Simulation summary

When AuGaAsCl in I2₁2₁2₁, #24 is calculated with PBE+D3(BJ), the calculated bandgap is 0.48 eV.
When W2Ta2GeSi7 in Pm is calculated with PBE, the calculated bandgap is 0.00 eV.
When Hf₃Nb₃C₄ in P3m1, #156 is calculated with r2SCAN+rVV10, the calculated bandgap is 0.00 eV.
We ran HSE06 on YScN₂ in C2/m, #12 (remark: doubtful: the step to a band edge, which was taken from another method's bands, may not hold here) and found that its calculated bandgap is 0.93 eV.
We ran r2SCAN+D3(BJ)-ATM on YbO in Fm-3m and found that its calculated bandgap is 0.00 eV. In the lab, YbO (Fm-3m) shows a band gap of 0.25 eV (film, optical absorption).
We ran vdW-DF-cx on Ru₃Cu₄Al₃ in Pm, #6 and found that its calculated bandgap is 0.00 eV.
We ran PBE+D3 on BaSnO₃ in Imma, #74 and found that its calculated bandgap is 0.83 eV. In experiments on BaSnO3 (perovskite, Pm-3m), the band gap is 3.1 eV.
We ran rev-vdW-DF2 on Pt4S3Se5 in P3m1 (P3m1 order with 38% unlike pairs) and found that its calculated bandgap is 0.00 eV.
We ran PBEsol on Ca6PBiCl6 in P4/mmm and found that its calculated bandgap is 1.76 eV.
When cubic CeO₂ (shear strain of +3% between the [110] and [001] directions) is calculated with PBE, the calculated bandgap is 1.85 eV. In the lab, unstrained CeO2 (Fm-3m) shows a band gap of 3.19 eV.
When CdZnGa₄O₈ in F4̄3m, #216 (keeping the CdZnAl₄O₈ lattice) is calculated with vdW-DF-cx, the calculated bandgap is 2.48 eV.
When GaAl₂BN₄ in Cm, #8 is calculated with r²SCAN, the calculated bandgap is 3.54 eV.
We ran PBE+D3(BJ) on MgAl2 in Fmmm and found that its calculated bandgap is 0.00 eV.
When Hf₃ZrO₈ in P4̄2m, #111 (uniaxial strain ε = -2% along [001]) is calculated with PBE, the calculated bandgap is 4.25 eV.
We ran SCAN on a 2D form of WMoS₂Te₂ and found that its calculated bandgap is 1.34 eV.
When VTa2N3 in P-6m2 is calculated with PBE, the calculated bandgap is 0.00 eV.